DFT results

TiCr2NbO8 (C222) / vdW-DF-cx / net magnetization: 0.42 μ_B/atom
monoclinic RuCuCo$_{10}$ (Cm, #8) / DFT-r2SCAN / net magnetization: 1.53 μ_B/atom
monoclinic Mn$_4$CaBaSb$_4$ (Pm, #6) / WC / net magnetization: 0.94 μ_B/atom
rhombohedral CuAlF$_6$ (R$\bar{3}$, #148) / WC / net magnetization: 0.25 μ_B/atom
triclinic Pd$_2$Ni$_4$Fe$_6$Mn$_3$ (P$\bar{1}$, #2), on the lattice of Mn3Fe6Co2Ni4 / DFT-PBEsol (remark: doubtful) / net magnetization: 0.52 μ_B/atom
trigonal Ti$_2$WSe$_6$ (P$\bar{3}$1m, #162) / DFT (LDA) / net magnetization: 0.00 μ_B/atom
triclinic C$_6$H$_{16}$CoN$_{10}$O$_8$ (P$\bar{1}$, #2), +3.6% biaxial strain in the (001) plane / r2SCAN+rVV10 / net magnetization: 0.07 μ_B/atom
tetragonal Fe$_3$WTi$_2$ (P4/mmm, #123) / DFT-r2SCAN (remark: doubtful) / net magnetization: 0.47 μ_B/atom
Fe4Co4PtNi (Amm2), at 15 GPa / DFT-r2SCAN / net magnetization: 1.88 μ_B/atom
VPd6In (P4/mmm), at 10 GPa / rVV10 / net magnetization: 0.04 μ_B/atom
cubic CuCo (Pm$\bar{3}$m, #221) / revTPSS / net magnetization: 0.80 μ_B/atom
tetragonal Pt$_7$Co (I4/mmm, #139), +1.6% biaxial strain in the (001) plane, other dimensions held / SOGGA / net magnetization: 0.46 μ_B/atom
Fe3Si (Fm-3m), +1.2% uniaxial strain along [001] / LDA (VWN) / net magnetization: 1.09 μ_B/atom; vs experiment: unstrained Fe3Si (Fm-3m): saturation moment per atom 1.2 μB (saturation magnetization)
TmZnAl (P63/mmc) / DFT-HSE06 / net magnetization: 0.41 μ_B/atom
monoclinic Au$_2$Ag$_4$Pd$_3$Mn$_2$ (C2/m, #12), spins ferromagnetic / DFT-PBEsol / net magnetization: 0.78 μ_B/atom
cubic SnNiTi (F$\bar{4}$3m, #216), on the lattice of ZrNiSn / DFT-PBEsol / net magnetization: 0.00 μ_B/atom
tetragonal Zn$_2$NiMn (I4/mmm, #139), at 3 GPa / vdW-DF / net magnetization: 0.90 μ_B/atom
orthorhombic AlCu$_2$Co$_2$Ir (Imm2, #44) / v2-sregTM / net magnetization: 0.55 μ_B/atom
monoclinic Fe$_7$Nb$_2$ (C2/m, #12), on the lattice of Hf2Fe7 / DFT-r2SCAN / net magnetization: 1.69 μ_B/atom
monoclinic Au$_3$Cu$_5$Co$_2$Fe$_2$ (Cm, #8), -1.5% biaxial strain in the (001) plane, other dimensions held / HSE12s / net magnetization: 0.94 μ_B/atom
TiMnCrO6 (P312) / SCAN (remark: not the ground state) / net magnetization: 0.56 μ_B/atom
CoCu5 (P2/m) / DFT-HSE06 / net magnetization: 0.37 μ_B/atom
rhombohedral Al$_2$CoFe$_4$ (R$\bar{3}$m, #166), at 2 GPa / DFT-PBEsol / net magnetization: 1.06 μ_B/atom
pyrochlore Lu2V2O7 (Fd-3m), at 8 GPa / DFT-HSE06 / net magnetization: 0.18 μ_B/atom; vs experiment: Lu2V2O7 (pyrochlore, Fd-3m) at ambient pressure: saturation moment per atom 0.169 μB (4.2 K)
γ-MnS (P63mc), at 0.5 GPa / mBEEF (remark: not the ground state) / net magnetization: 2.50 μ_B/atom
trigonal Pu$_2$O$_3$ (P$\bar{3}$m1, #164) / DFT-PBEsol / net magnetization: 2.00 μ_B/atom
rhombohedral Co$_3$CuCs$_2$F$_{12}$ (R$\bar{3}$m, #166) / PBE+U / net magnetization: 0.67 μ_B/atom
trigonal Cu$_5$NiRh$_4$ (P3m1, #156) / DFT-r2SCAN / net magnetization: 0.15 μ_B/atom
cubic PdCr$_3$ (Pm$\bar{3}$n, #223), on the lattice of V3Pd / DFT (LDA) / net magnetization: 0.00 μ_B/atom
monoclinic Co$_{10}$WCr (Cm, #8) / DFT-r2SCAN (remark: doubtful) / net magnetization: 1.05 μ_B/atom
tetragonal FeMn (P4/nmm, #129) / PBEsol+SOC / net magnetization: 1.48 μ_B/atom
orthorhombic Zr$_2$Co$_2$Hf$_3$Si$_5$ (Pmm2, #25), on the lattice of Hf3Co2Pt2Si5 / DFT-r2SCAN / net magnetization: 0.17 μ_B/atom